| Formula | Space group | Case | Method | Result | lab value |
|---|---|---|---|---|---|
| Y3Li2NaS6 | C2/m | - | PET-OMAD-S (machine-learned potential) | VRH shear modulus G 29.00 GPa; E_VRH 71.70 GPa; maximum phonon frequency at Γ (simulation cell) 286.3 cm^-1; alloy formation enthalpy from the R-3m parent compounds NaYS2 and LiYS2 10.07 meV atom⁻¹; Poisson's ratio from the Hill-averaged bulk and shear moduli 0.236; longitudinal wave speed cL in a polycrystal 5.008 km/s | - |
| InBN2 | P-4m2 | - | PET-OMat-S (machine-learned potential) | VRH shear modulus G 105.1 GPa; E_VRH 268.0 GPa; C11 350.8 GPa; C12 76.85 GPa; C13 139.8 GPa; C33 387.6 GPa | - |
| ilmenite-type TiMgO3 | - | pressure: 2.5 GPa | PET-OMAD-S (machine-learned potential) | VRH shear modulus G 89.98 GPa; E_VRH 231.3 GPa; C11 335.2 GPa; C12 151.8 GPa; C13 100.9 GPa; C33 263.9 GPa | - |
| Zn2SrN2 | P-3m1 | - | PBE | VRH shear modulus G 74.53 GPa; E_VRH 182.2 GPa; C11 203.7 GPa; C12 48.28 GPa; C13 68.44 GPa | - |
| Cu2Sb | P4/nmm | - | PET-OMAD-S (machine-learned potential) | VRH shear modulus G 35.21 GPa; E_VRH 94.37 GPa; C11 141.9 GPa; C12 59.37 GPa; C13 81.33 GPa; C33 167.1 GPa | Young's modulus = 101 GPa (intermetallic grain in 70Bi-20Sb-10Cu solder, nanoindentation) |
| AlB2-type TaB2 | - | pressure: 9 GPa | PET-OMAD-S (machine-learned potential) | VRH shear modulus G 212.2 GPa; E_VRH 508.2 GPa; C11 565.3 GPa; C12 135.4 GPa; C13 172.1 GPa; C33 438.6 GPa | TaB2 (P6/mmm) at ambient pressure: shear modulus = 228 GPa (powder), Young's modulus = 551 GPa (powder) |
| Si | - | pressure: 6 GPa | PBEsol | VRH shear modulus G 62.53 GPa; E_VRH 159.5 GPa; C11 180.6 GPa; C12 87.14 GPa; C44 75.99 GPa | Si (Fd-3m) at ambient pressure: shear modulus = 68.9 GPa, Young's modulus = 163 GPa, C12 = 63.93 GPa (298 K), C44 = 79.6 GPa (single crystal, 298 K, adiabatic); Si (cubic, Fd-3m) at ambient pressure: C11 = 165.7 GPa (single crystal) |
| WNbGe4 | P4/mmm | - | MACE-MPA-0 (machine-learned potential) | VRH shear modulus G 108.8 GPa; E_VRH 265.6 GPa; C11 260.4 GPa; C12 115.1 GPa; C13 84.78 GPa; C33 341.8 GPa | - |
| RuMo3N4 | P-6m2 | - | MACE-MPA-0 (machine-learned potential) | VRH shear modulus G 139.2 GPa; E_VRH 369.0 GPa; C11 518.3 GPa; C12 241.4 GPa; C13 230.9 GPa; C33 772.1 GPa | - |
| Al2Zr3HfC2 | P3m1 | - | PET-OMat-S (machine-learned potential) | VRH shear modulus G 86.33 GPa; E_VRH 209.7 GPa; C11 242.8 GPa; C12 69.38 GPa; C13 59.80 GPa; C33 237.5 GPa | - |
| TiCuAl2 | R3m | - | PET-OMAD-S (machine-learned potential) | VRH shear modulus G 37.47 GPa; E_VRH 100.0 GPa; C11 135.0 GPa; C12 96.52 GPa; C13 53.08 GPa; C33 239.8 GPa | - |
| Be | P63/mmc | - | PET-OMAD-S (machine-learned potential) | VRH shear modulus G 133.7 GPa; E_VRH 292.1 GPa; C11 280.3 GPa; C12 39.38 GPa; C13 32.03 GPa; C33 308.3 GPa | shear modulus = 144.8 GPa, Young's modulus = 303 GPa (fiber), C11 = 292.3 GPa (hcp, single crystal, 298 K), C12 = 26.7 GPa (hcp, single crystal, 298 K), C13 = 14 GPa (single crystal, 298 K, adiabatic), C33 = 336.4 GPa (hcp, single crystal, 298 K) |
| ilmenite-type MgSnO3 | R-3 | - | PBEsol | VRH shear modulus G 78.68 GPa; E_VRH 201.4 GPa; C11 288.9 GPa; C12 124.2 GPa; C13 83.63 GPa | - |
| antifluorite Na2S | Fm-3m | - | PET-OMAD-S (machine-learned potential) | VRH shear modulus G 15.95 GPa; E_VRH 40.27 GPa; C11 50.78 GPa; C12 16.93 GPa; C44 15.33 GPa; maximum phonon frequency at Γ (simulation cell) 236.8 cm^-1 | C11 = 81.4 GPa (antifluorite), C12 = 33.4 GPa (antifluorite), C44 = 21.3 GPa (antifluorite) |
| TaKS3 | Pm-3m | - | PET-MAD-S 1.6 (machine-learned potential) | VRH shear modulus G 46.21 GPa; E_VRH 118.4 GPa; C11 182.1 GPa; C12 44.13 GPa; C44 35.17 GPa; Poisson's ratio from the Hill-averaged bulk and shear moduli 0.281 | - |
| InAs | - | pressure: 4.5 GPa | PBEsol | VRH shear modulus G 25.93 GPa; E_VRH 69.90 GPa; C11 97.81 GPa; C12 65.89 GPa; C44 35.90 GPa; Poisson's ratio from the Hill-averaged bulk and shear moduli 0.348 | InAs (F-43m) at ambient pressure: shear modulus = 28 GPa, Young's modulus = 74 GPa, C12 = 45.3 GPa (single crystal, 300 K), C44 = 39.6 GPa (single crystal, 300 K), Poisson's ratio = 0.3; InAs (zincblende, F-43m) at ambient pressure: C11 = 83.4 GPa |